First-principles data

| Crystal | Space group | Method | G [GPa] | Young's modulus (Y) [GPa] | experimental value |
|---|---|---|---|---|---|
| ordered Hf₀.₇₅Zr₀.₂₅O₂ | P-1 | r2SCAN+rVV10 | 102 | 258 | - |
| AlSi₂C₂N | Pmn2₁ | DFT (r2SCAN) | 174 | 414 | - |
| ThMn₆Pt₂₁ | R-3 | DFT (r2SCAN) | 72 | 196 | - |
| CaCuF₄ | I4/mcm | r2SCAN+rVV10 | 39 | 103 | - |
| MgZnGa2Al2Te2Se6 | P1 | r2SCAN+rVV10 | 23 | 58 | - |
| titanium(IV) oxide(B) | - | r2SCAN+U | 67 | 182 | TiO2 (rutile, P42/mnm): shear modulus = 112.04 GPa (single crystal, 298 K, Hill average from single-crystal constants, ultrasonic pulse); TiO2 (tetragonal): Young's modulus = 280 GPa |
| A15 V3Pt | Pm-3n | DFT (r2SCAN) | 113 | 288 | - |
| BaPb2F6 | Immm | r2SCAN+U | 24 | 64 | - |
| Sc₈N₇ | Fm-3m | DFT (r2SCAN) | 148 | 352 | - |
| Ho2AlGe2 | Immm | DFT (r2SCAN) | 57 | 141 | - |
| spinel ZnGa2O4 | Fd-3m | DFT (r2SCAN) | 87 | 228 | Young's modulus = 227 GPa (polycrystal) |
| strontium pyrotantalate | Cmcm | DFT (r2SCAN) | 77 | 195 | - |